Formula	Space group	Case	Method	Remark	Result	lab value
ZrO2	Pca21	+3% shear strain between [010] and [100]	DFT-r2SCAN	-	direction-averaged hole mass mh (harmonic mean) 2.052 mₑ; strain energy per atom 3.923 meV per atom; shear stress component 3.659 GPa	-
Al4GeO4	Cmc21	-	DFT-r2SCAN	doubtful	direction-averaged hole mass mh (harmonic mean) 4.292 mₑ	-
SrHfSb2O8	P-3m1	-	DFT (LDA)	doubtful	direction-averaged hole mass mh (harmonic mean) 3.247 mₑ	-
double perovskite BYNO	-	+2.4% biaxial (001) strain at constant perpendicular cell length	DFT-r2SCAN	doubtful	direction-averaged hole mass mh (harmonic mean) 1.518 mₑ	-
LaAgSeTe	R-3m	-	BLYP	-	direction-averaged hole mass mh (harmonic mean) 0.692 mₑ	-
ZnTe (zinc telluride)	-	+1.2% shear deformation between [110] and [001]	DFT-PBEsol	-	direction-averaged hole mass mh (harmonic mean) 0.184 mₑ; strain energy per atom 0.396 meV per atom; shear stress component 0.387 GPa	unstrained ZnTe (zinc blende, F-43m): hole mass 0.6 m_e (single value)
H2CdF4	C2/m	at 2.5 GPa	DFT-r2SCAN	-	direction-averaged hole mass mh (harmonic mean) 3.266 mₑ	-
Na3PSe4	Pmn21	-	AM05	doubtful	direction-averaged hole mass mh (harmonic mean) 2.084 mₑ	-
C4H5IN2O	P-1	biaxially strained by -1.5% in the (010) plane	r2SCAN+D3(BJ)-ATM	-	direction-averaged hole mass mh (harmonic mean) 3.148 mₑ; strain energy per atom 0.451 meV per atom; mean in-plane normal stress in the tension-positive convention -0.415 GPa	-
ZrS3 (zirconium trisulfide)	Cmcm	-	rev-vdW-DF2	-	direction-averaged hole mass mh (harmonic mean) 1.150 mₑ	ZrS3 (P21/m): hole mass 0.87 m_e (along b, nano-ARPES)
ZrGeO4	I41/a	+6.75% shear strain between [100] and [001]	vdW-DF	doubtful	direction-averaged hole mass mh (harmonic mean) 1.364 mₑ	-
MgHg2S3	Cc	-	DFT-r2SCAN	-	direction-averaged hole mass mh (harmonic mean) 0.387 mₑ; G_Hill 16.64 GPa; isotropic Young's modulus in the Voigt–Reuss–Hill (VRH) scheme 45.62 GPa; ν (Hill average) 0.371; longitudinal sound speed in the polycrystalline material 3.736 km s⁻¹	-